First-principles data

crystal; symmetry; case; functional; remark; work function [eV]; observed
γ′-TiCo₃(111) surface; -; 10.2 Å film; PBEsol; -; 4.96; -
Hf₂WTiC₄(010) surface; #12; 6.4 Å film; PBE; -; 3.68; -
ordered NbSTe₀.₅Se₀.₅; -; 2D sheet; PBE; -; 5.53; -
Ti3CN2; I4/mmm; (001) surface, 6.4 Å film; r2SCAN; -; 2.87; -
C; #166; 2D sheet, 4 layers; r2SCAN; doubtful; 4.33; C (graphene, P63/mmc): work function 4.6 eV (monolayer)
BaAgO₂; -; (001)-cut slab, about 9 Å thick (on the ordered crystal's own axes), with Rb for the outermost Ba; PBE+D3(BJ); -; 4.58; -
CuGaI₄; #12; 2D sheet, 2 layers; PBEsol+D3; -; 5.02; -
ordered ZrVS₁.₅Se₂.₅; -; 2D sheet; r2SCAN; -; 5.65; -
NaCl-type ScSb(001) surface; -; 11.8 Å film; PBE; -; 4.34; -
TaW; Cmmm; (100) surface, 11.1 Å film; LDA; -; 4.31; -
TiTa₃C₃(11-20) surface; #160; 4.6 Å film; LDA; -; 4.19; -
Li2AgPb; -; (110) film, about 9 Å thick, with Mg for the outermost Pb; PBEsol; -; 3.69; -
CeAl3; -; (111) film, about 10 Å thick, with Mg for the outermost Ce; PBEsol; -; 4.09; -
TiTaSiGe(100) surface; #59; 3.6 Å film; PBEsol; -; 4.09; -
CoAuGeSi(100) surface; #31; 5.4 Å film; PBE; -; 4.51; -
trigonal Te(10-11) surface; #152; 9.6 Å film; PBE; -; 4.38; Te (P3121): work function 4.8 eV (photoelectric)
Heusler MnAu₂Al(110) surface; -; 9.0 Å film; LDA; -; 4.86; -
orthorhombic WTe₂; -; 2D sheet, 2 layers; LDA; doubtful: the result may have an error that comes from the set-up or the analysis; 4.67; WTe2 (Pmn21): work function 4.9 eV ((001) face, laser ARPES)
NiCoO₂(11-20) surface; #166; 8.3 Å film; r2SCAN; -; 4.50; -
AuNiSn; -; (001)-cut slab, about 12 Å thick, with Sb for the outermost Sn; AM05; -; 4.51; -
ordered W₀.₅Mo₀.₅Si₂; -; (100)-cut slab, about 8 Å thick ({001} on the underlying tetragonal axes), with As for the outermost Si; PBE; -; 4.72; -
ordered NbSe₁.₂₅S₀.₇₅; -; 2D sheet; PBEsol; -; 5.75; -
IrRh2Sn; I4/mmm; (100) surface, 5.9 Å film; PBE; -; 4.65; -
WMoSb2; P-6m2; (11-20) surface, 7.1 Å film; AM05; -; 4.28; -
Hf₂CN(100) surface; #12; 4.9 Å film; PBEsol; -; 3.52; -
RuAl₂(100) surface; #139; 9.4 Å film; PBE; -; 4.29; -
hexagonal close-packed Ti(0001) surface; -; 11.5 Å film; PBE; -; 4.41; work function 4.45 eV (hcp, (0001) face)
TiVO₄(100) surface; #65; 6.4 Å film; PBEsol; -; 5.50; -
WTiC₂(11-20) surface; #166; 9.1 Å film; PBE; -; 4.22; -
anti-CdI2-type Ti₂O(10-10) surface; -; 12.9 Å film; PBE; -; 3.62; -
Ga₂InAsSb₂(100) surface; #119; 11.0 Å film; PBE+D3; -; 4.29; -
TaPtAs₂Br₂; #6; 2D sheet, 1 layer; PBE+D3(BJ); doubtful; 4.92; -